tetragonal PbTiO3 [P4mm]; PET-OMAD-S (machine-learned potential) (remark: doubtful: it relaxed to a cell whose proportions differ from the given one's by over 8%); volume per atom 12.6 Å³/atom [experiment: volume = 12.68 Å³/atom (298 K, diffraction)]